- MgZn3F8 (space group Immm): PBEsol incompressibility 109 GPa
- B2 W₀.₅Mo₀.₅: PBE incompressibility 282 GPa
- Cr (space group Im3̄m, cubic): PET-OMAD-S (machine-learned potential) incompressibility 247 GPa; vs lab value: bulk modulus = 160 GPa (298 K)
- K₄BrF₃ (space group Pm3̄m, cubic): PET-OMAD-S (machine-learned potential) incompressibility 22 GPa
- GaB₂N₂P (space group I4̄m2, tetragonal), biaxial ε∥ = +1.2%, (001) plane: PBEsol incompressibility 201 GPa
- YCu (space group R3̄m, rhombohedral): PBEsol incompressibility 78 GPa; vs lab value: YCu (Pm-3m): bulk modulus = 70.5 GPa (single crystal, from single-crystal elastic constants)
- KH (space group Fm3̄m, cubic): PBEsol incompressibility 15 GPa; vs lab value: bulk modulus = 15.6 GPa (powder, high-pressure X-ray diffraction)
- SrSi₂ (space group R3̄m, rhombohedral): PBEsol incompressibility 60 GPa; vs lab value: SrSi2 (SrSi2 type, P4332): bulk modulus = 50.3 GPa